{"formula": "GaIn₄As₅", "sg": "Imm2", "xc": "r²SCAN", "formation energy [eV per atom]": -0.39}
{"formula": "zinc cyanamide", "sg": "R3̄m", "case": "(112̄0) biaxial strain, ε = -1.6%", "measured": "unstrained ZnCN2 (I-42d): band gap = 4.32 eV (indirect gap)", "xc": "HSE06", "calculated energy gap [eV]": 3.33}
{"formula": "AlIn₂Zr", "sg": "I4̄m2", "xc": "r²SCAN-L", "V/N [Å³/atom]": 20.9}
{"formula": "bismuth arsenate", "sg": "I4₁/a", "xc": "PET-OMAD-S (machine-learned potential)", "C44 [GPa]": 40.42, "Voigt-Reuss-Hill Poisson ratio ν_VRH": 0.350, "polycrystalline P-wave velocity [km s⁻¹]": 5.024, "S-wave velocity of the polycrystalline material [km s⁻¹]": 2.412, "Debye characteristic temperature from elastic data [K]": 345.7}
{"formula": "NbTaRb₂O₆", "sg": "R3m", "xc": "PET-OMAD-S (machine-learned potential)", "C11 [GPa]": 221.3, "C12 [GPa]": 84.81, "C13 [GPa]": 49.56, "C33 [GPa]": 232.9, "C44 [GPa]": 28.79}
{"formula": "YLiTe₂", "sg": "I4₁/amd", "xc": "HSEsol+SOC", "C13 [GPa]": 15.07, "C33 [GPa]": 62.09, "C44 [GPa]": 20.34, "Voigt-Reuss-Hill Poisson ratio ν_VRH": 0.236, "polycrystalline P-wave velocity [km s⁻¹]": 3.836, "S-wave velocity of the polycrystalline material [km s⁻¹]": 2.253}
{"formula": "Ti8CN", "sg": "Fm-3m", "xc": "OFR2", "formation energy [eV per atom]": -0.59}
{"formula": "hexagonal InGaO3", "sg": "P63/mmc", "xc": "PBEsol", "low-frequency dielectric constant": 12.8}